With hybrid DFT (HSE06), we obtain for Cs2PtCl2Br2 [Pmm2] (-1% biaxial strain in the (001) plane) a calculated band-gap energy of 3.37 eV.

With DFT (r2SCAN), we obtain for Sc2CrN3 [I4/mmm] (remark: not the ground state) a magnetic moment of 0.50 μB/atom.

Calculations on Sr2Mn2OSe2F2 [I4/mmm] with HISS yield a calculated Eg^dir of 4.028 eV and a maximum site-projected spin moment of 4.295 Bohr magnetons.

Calculations on K5AuBi2 [R-3m] with DFT-PBEsol yield a compression modulus of 16 GPa.

Calculations on SrSnO3 [Imma] (strained +1.5% in shear between [010] and [100]) with DFT (r2SCAN) yield a lowest optical phonon frequency at Γ (imaginary shown as negative) of 65.41 cm^-1, a direction-averaged optical dielectric constant of 3.969 and an orientationally averaged refractive index in the long-wavelength limit of 1.992.

Calculations on CaSn2N2 [R-3m] with r2SCAN+D3(BJ) yield a calculated Eg^dir of 1.583 eV.

Calculations on SrLaBiS [R3m] with HISS+SOC yield a calculated band-gap energy of 0.00 eV.

With hybrid DFT (HSE06), we obtain for NbPt2 [Immm] an atomic volume of 15.6 Å³/atom. In experiments on NbPt2 (Immm), the volume is 15.60 Å³/atom (diffraction).

Calculations on ZrSi2C3 [Imm2] with DFT-PBEsol (remark: doubtful: the gap is so narrow that the bands may be inverted) yield an electron effective mass of 0.32 m0.

With PBEsol+D3(BJ), we obtain for BaAgSb [P63/mmc] an atomic volume of 28.8 Å³/atom. In the lab, it shows a volume of 30.99 Å³/atom (diffraction).

Calculations on Ti2Pd2GeSi [R3m] with hybrid DFT (HSE06) yield a calculated band-gap energy of 1.05 eV.

Calculations on Sr2LaNbO6 [Fm-3m] with RS-DDH yield a calculated band-gap energy of 5.18 eV.

With MACE-MPA-0 (machine-learned potential), we obtain for CsY2TlS4 [P-6m2] (using the CsY2TlSe4 cell parameters) (remark: without LO-TO splitting) a highest Γ-point phonon frequency of 269 cm^-1.

With DFT-PBEsol, we obtain for Zn4GeSe5 [I4] a compression modulus of 64 GPa.

With DFT (LDA), we obtain for ordered Mg0.4Zn0.6Te [I-4m2] an atomic volume of 28.9 Å³/atom.

With EAM (force field), we obtain for PdPt4Ag4 [I4/mmm] an arithmetic mean of the Voigt and Reuss shear moduli of 56.21 GPa, a VRH-averaged elastic modulus E of 154.4 GPa, an elastic stiffness constant C11 of 289.5 GPa, an elastic stiffness constant C12 of 138.9 GPa, an elastic stiffness constant C13 of 180.8 GPa and an elastic stiffness constant C33 of 256.5 GPa.